Simulation summary

1. monoclinic CaAl2O4 (monocalcium aluminate) (space group P21/m, no. 11), (001) plane strained biaxially by -0.8%: r²SCAN computed smallest direct gap 5.868 eV
2. rhombohedral CB4Cl6O (space group R3m, no. 160): DFT-LDA computed smallest direct gap 3.956 eV
3. orthorhombic Ag2RbKO4 (space group Amm2, no. 38), under 7.5 GPa: AM05 computed smallest direct gap 0.997 eV
4. hexagonal LiICl2 (space group P63/mmc, no. 194): rMS-RPBEl computed smallest direct gap 1.636 eV
5. Ga2SeTe2 (space group Imm2), +2% biaxial strain in the (001) plane: HSE computed smallest direct gap 1.847 eV; vs experiment: unstrained Ga2SeTe2 (defect zincblende, vacancies without long-range order, F-43m): band gap = 1.27 eV (optical transmission and reflectance)
6. rhombohedral In2As2STe5 (space group R3m, no. 160): HSE computed smallest direct gap 0.943 eV
7. rhombohedral Li2CsSb (space group R-3m, no. 166): GW (G0W0@r²SCAN) computed smallest direct gap 1.683 eV
8. tetragonal Zn2HgMg2Te5 (space group I-4m2, no. 119), under 1.5 GPa: HISS+SOC computed smallest direct gap 2.000 eV
9. trigonal Cd2RaAs2 (space group P-3m1, no. 164): HSE computed smallest direct gap 0.647 eV, hole mass (harmonic mean over directions) 0.115 m_e
10. MgB2GeO6 (space group R-3): HISS computed smallest direct gap 7.933 eV
11. trigonal Ga2In4P3As3 (space group P3m1, no. 156), under 4 GPa: HSE computed smallest direct gap 1.045 eV
12. tetragonal PbZr2HfO8 (space group I-42m, no. 121), under 5 GPa: r²SCAN computed smallest direct gap 2.768 eV